WMoSe4 (P-6m2) | GFN1-xTB (tight binding) | volume per atom 19 A^3/atom
BaSrHfTiO6 (Pmmm) | GGA-PBEsol | volume per atom 13 A^3/atom
ZnTe (F-43m) | GGA-PBE | volume per atom 30 A^3/atom [observed: volume = 28.08 Å³/atom (diffraction)]
zirconium titanate (Cmmm) | GGA-PBE | volume per atom 12 A^3/atom